First-principles data

ordered Zr0.5Hf0.5S2 (P-6m2) | DFT-LDA | E_f -1.49 eV/atom
SrSc2NiO5 (I4/mcm) | PBE+U | E_f -3.01 eV/atom
VMoSe3Te (P3m1) | DFT-LDA (remark: doubtful: it includes the strain energy of another functional's geometry) | E_f -0.59 eV/atom
ZnSnPbCl6 (P312) | DFT (PBEsol) | E_f -1.03 eV/atom
Ru2Ge3 (P-3m1) | DFT (r2SCAN) (remark: doubtful: it includes the strain energy of another functional's geometry) | E_f -0.08 eV/atom
HfNbN2 (P-6m2) | SCAN (remark: doubtful: it includes the strain energy of another functional's geometry) | E_f -1.60 eV/atom
ordered Sn0.25Si0.75C (Pmm2) | PET-OMat-S (machine-learned potential) (remark: doubtful: it includes the strain energy of another functional's geometry) | E_f 0.74 eV/atom
Pb3Sn3STe5 (Pmmm) | DFT (PBE) | E_f -0.34 eV/atom
Ti2Ta2Ru5Ni (P4mm) | DFT-LDA (remark: doubtful: it includes the strain energy of another functional's geometry) | E_f -0.42 eV/atom
sinoite (Si2N2O) | DFT (PBEsol) | E_f -1.77 eV/atom; vs experiment: formation enthalpy = -888 kJ/mol (powder, 298.15 K, Knudsen-cell mass spectrometry)
Na6LiAgS4 (C2/m) | PET-MAD-S 1.6 (machine-learned potential) | E_f -1.17 eV/atom
BaSrZr2O6 (Pmm2) | optB88-vdW (remark: doubtful: it includes the strain energy of another functional's geometry) | E_f -3.64 eV/atom
ordered W0.5Mo0.5O3 (Cmcm), Cmcm-type order, 100% pairs of dissimilar atoms | DFT (PBEsol) (remark: doubtful: it includes the strain energy of another functional's geometry) | E_f -2.07 eV/atom
MoTiSTe3 (P3m1) | DFT-LDA (remark: doubtful: it includes the strain energy of another functional's geometry) | E_f -0.64 eV/atom
InSi2VO8 (I-4m2) | DFT (PBEsol) | E_f -2.25 eV/atom
ordered MoS1.25Se0.75 (Pm), Pm-type order, 50% pairs of dissimilar atoms | r2SCAN+rVV10 (remark: doubtful: it includes the strain energy of another functional's geometry) | E_f -0.93 eV/atom